{"compound": "Ca2PtAuN", "space_group": "P4/mmm", "method": "SevenNet-l3i5 (machine-learned potential)", "elastic constant C44 [GPa]": 24.29, "Poisson's ratio (Hill average)": 0.301, "longitudinal speed of sound in a polycrystal [km/s]": 3.809, "transverse speed of sound in a polycrystal [km/s]": 2.033, "elastic Debye temperature [K]": 249.1}
{"compound": "Ba2Zn3CdO6", "space_group": "C2, #5", "method": "HISS+SOC", "remark": "doubtful: it includes the strain energy of another functional's geometry", "energy of mixing from BaZn2O3 and BaCd2O3 in the Immm structure [meV/atom]": 18.25}
{"compound": "TaSc2Ru3", "space_group": "P4/mmm", "method": "vdW-DF3-opt1", "calculated band gap [eV]": 0.00}
{"compound": "Cs2InGaSe4", "space_group": "C2, #5", "method": "r2SCAN", "mean distance from In to its 4 nearest neighbours [Å]": 2.592, "mean distance from Ga to its 4 nearest neighbours [Å]": 2.435}
{"compound": "Cs2YScS4", "space_group": "P-3m1, #164", "method": "PBEsol", "formation energy [eV per atom]": -1.84}
{"compound": "CuAlTe2", "space_group": "Pm", "method": "PET-OMAD-S+D3(BJ) (machine-learned potential)", "remark": "doubtful", "volume [Å³ per atom]": 23.0}
{"compound": "YRhPtAu", "space_group": "Pmmm", "method": "PBEsol", "lowest optical phonon at the zone centre (negative if imaginary) [cm⁻¹]": 99.27}
{"compound": "SrCaPt3Zn", "space_group": "R3m, #160", "system": "+0.75% uniaxial strain along [1-100]", "method": "LDA", "density of states within about 0.2 eV of the Fermi level [states/eV per atom]": 0.270, "energy relative to the unstrained cell [meV/atom]": 0.596, "uniaxial stress, positive in tension [GPa]": 1.394}
{"compound": "LiYSe2", "space_group": "P3m1, #156", "method": "PET-MAD-S 1.6 (machine-learned potential)", "formation energy [eV per atom]": -1.95}
{"compound": "WO3", "space_group": "P-421m", "method": "r²SCAN+rVV10", "remark": "doubtful: the cells may differ in a second way, such as a distortion that only some of them made, so their differences needn't come from the stated change", "calculated smallest direct gap [eV]": 1.642, "measured": "WO3 (P21/c): smallest direct gap = 3.5 eV (direct optical gap, photoelectrochemical)"}
{"compound": "Al6N5P", "space_group": "P31m, #157", "system": "+2.4% biaxial strain in the (0001) plane, other dimensions held", "method": "HSE06", "calculated band gap [eV]": 4.03}
{"compound": "LaTi2Zn", "space_group": "P4mm, #99", "method": "HSE06", "remark": "without LO-TO splitting", "highest zone-center phonon [cm⁻¹]": 279}
{"compound": "CsRbK2CdAs2", "space_group": "R3m", "method": "r2SCAN", "formation energy [eV per atom]": -0.54}
{"compound": "In4PBi2Sb", "space_group": "P-4m2, #115", "method": "PBEsol", "elastic constant C44 [GPa]": 20.84, "Poisson's ratio (Hill average)": 0.327, "longitudinal speed of sound in a polycrystal [km/s]": 3.202, "transverse speed of sound in a polycrystal [km/s]": 1.623, "elastic Debye temperature [K]": 167.8}
{"compound": "Mg2Zn3O5", "space_group": "Imm2, #44", "method": "PBEsol", "static dielectric constant": 8.1}
{"compound": "MoIr2Ga", "space_group": "P4/mmm, #123", "method": "PET-OMat-S (machine-learned potential)", "bulk modulus [GPa]": 252}
{"compound": "KTlIn2Cl4", "space_group": "P2/m, #10", "method": "LDA", "remark": "doubtful", "hole mass (harmonic mean over directions) [m_e]": 0.388}
{"compound": "PbSn3Se3S", "space_group": "Amm2, #38", "method": "PET-OMat-S (machine-learned potential)", "formation energy [eV per atom]": -0.46}
{"compound": "TiNbNi2Zn2", "space_group": "P-3m1, #164", "system": "at 10 GPa", "method": "r²SCAN+SOC", "volume [Å³ per atom]": 12.7}
{"compound": "Y3ScC2Te2", "space_group": "P3m1, #156", "method": "r2SCAN", "formation energy [eV per atom]": -1.10}
{"compound": "Ag3Al2GaO6", "space_group": "C2/m, #12", "method": "TASK", "remark": "doubtful", "hole mass (harmonic mean over directions) [m_e]": 0.948}
{"compound": "ZrRu2Si", "space_group": "Fm-3m, #225", "system": "-2% uniaxial strain along [001]", "method": "LC-ωPBE", "calculated band gap [eV]": 4.91}
{"compound": "SrZnOTe", "space_group": "P6_3mc, #186", "system": "-0.75% biaxial strain in the (10-10) plane", "method": "PBEsol", "static dielectric constant": 11.6}
{"compound": "red ZnP2", "method": "r2SCAN", "static dielectric constant": 9.9, "measured": "ZnP2 (P21/c): static permittivity = 9.1 (along a)"}
{"compound": "BaAg2TiF8", "space_group": "P2/m, #10", "system": "+1.5% biaxial strain in the (100) plane", "method": "r2SCAN", "volume [Å³ per atom]": 16.0}
{"compound": "ZnGeIn4O8", "space_group": "R3m, #160", "method": "PBEsol", "density [g/cm³]": 6.523, "mean distance to the nearest neighbour [Å]": 2.094, "lattice constant a [Å]": 6.461, "lattice constant c [Å]": 15.32, "mean distance from the Zn site to its 7 nearest neighbours [Å]": 2.735}
{"compound": "TiSiC2", "space_group": "P3m1", "method": "PBEsol", "remark": "doubtful", "static dielectric constant": 23.3}
{"compound": "Cd3Hg2ZnS6", "space_group": "P3m1", "method": "HSE06", "calculated band gap [eV]": 1.28}
{"compound": "WRu3", "space_group": "Cmmm, #65", "system": "on the lattice of WMo3", "method": "PBEsol", "lowest optical phonon at the zone centre (negative if imaginary) [cm⁻¹]": -201.3}
{"compound": "Hf2ZrIr6Pt3", "space_group": "C2/m, #12", "method": "HSE06", "calculated band gap [eV]": 0.00}
{"compound": "V3TiRh2", "space_group": "P4mm", "method": "PBEsol", "lowest optical phonon at the zone centre (negative if imaginary) [cm⁻¹]": 105.0}
{"compound": "InAl5As6", "space_group": "R3, #146", "method": "PET-OMAD-S (machine-learned potential)", "shear modulus (Hill average) [GPa]": 33.39, "Young's modulus (Hill average) [GPa]": 85.57, "elastic constant C11 [GPa]": 112.9, "elastic constant C12 [GPa]": 47.83, "elastic constant C13 [GPa]": 33.49, "elastic constant C33 [GPa]": 131.6}